DFT results

ZrOHI in R-3m (same cell size and shape as ThOHI) was studied in HSE06+D3(BJ) (remark: without LO-TO splitting), where its top zone-centre optical mode equals 900 cm^-1. Within DFT (PBEsol), Ti4P5 in I4/m (remark: without LO-TO splitting) is found to have a top zone-centre optical mode of 384 cm^-1. When unstrained KAgC2 (P4/mmm) is measured, the highest zone-centre phonon is 1963 cm⁻¹ (Raman). Within DFT (LDA), KAgC2 in P4/mmm (-2.25% biaxial strain in (110), no Poisson relaxation) (remark: without LO-TO splitting) is found to have a top zone-centre optical mode of 2088 cm^-1. SnGe in Pmm2 was studied in DFT (r2SCAN) (remark: without LO-TO splitting), where its top zone-centre optical mode equals 242 cm^-1. nickel diselenide in P-3m1 ((0001) plane strained biaxially by -1.2%) was studied in r2SCAN+D3(BJ) (remark: without LO-TO splitting), where its top zone-centre optical mode equals 284 cm^-1. Within DFT (PBEsol), In2Al2P3Sb in R3m (remark: without LO-TO splitting) is found to have a top zone-centre optical mode of 428 cm^-1. Within GFN1-xTB (tight binding), niobium in Fddd (9 GPa) (remark: without LO-TO splitting) is found to have a top zone-centre optical mode of 210 cm^-1. In the lab, ZrNCl (R-3m) shows a highest zone-centre phonon of 601 cm⁻¹ (Raman scattering). alpha-ZrNCl in Pmmn was studied in rev-vdW-DF2 (remark: without LO-TO splitting), where its top zone-centre optical mode equals 645 cm^-1. MgInBr2Cl in P4/mmm was studied in SevenNet-0 (machine-learned potential) (remark: without LO-TO splitting), where its top zone-centre optical mode equals 272 cm^-1. Within DFT (PBEsol), Cd3HgSn4S4 in Cm (-1% uniaxial deformation along [001]) (remark: without LO-TO splitting) is found to have a top zone-centre optical mode of 245 cm^-1. gadolinium niobate in P2/c was studied in hybrid DFT (HSE06) (remark: without LO-TO splitting), where its top zone-centre optical mode equals 819 cm^-1. Within DFT (PBEsol), TlLiZn3O4 in Cm (same cell size and shape as TlLiCd3O4) (remark: without LO-TO splitting) is found to have a top zone-centre optical mode of 482 cm^-1. Within DFT (r2SCAN), diindium pentatelluride in I4/m (-4.5% biaxial strain in (001), no Poisson relaxation) (remark: without LO-TO splitting) is found to have a top zone-centre optical mode of 197 cm^-1. Mg3HgTe4 in P-43m (at 2 GPa) was studied in hybrid DFT (HSE06) (remark: without LO-TO splitting), where its top zone-centre optical mode equals 282 cm^-1. Li2BaGeSe2S2 in Fmm2 was studied in hybrid DFT (HSE06) (remark: without LO-TO splitting), where its top zone-centre optical mode equals 395 cm^-1. SrAl2Te4 in I422 was studied in DFT (PBEsol) (remark: without LO-TO splitting), where its top zone-centre optical mode equals 342 cm^-1.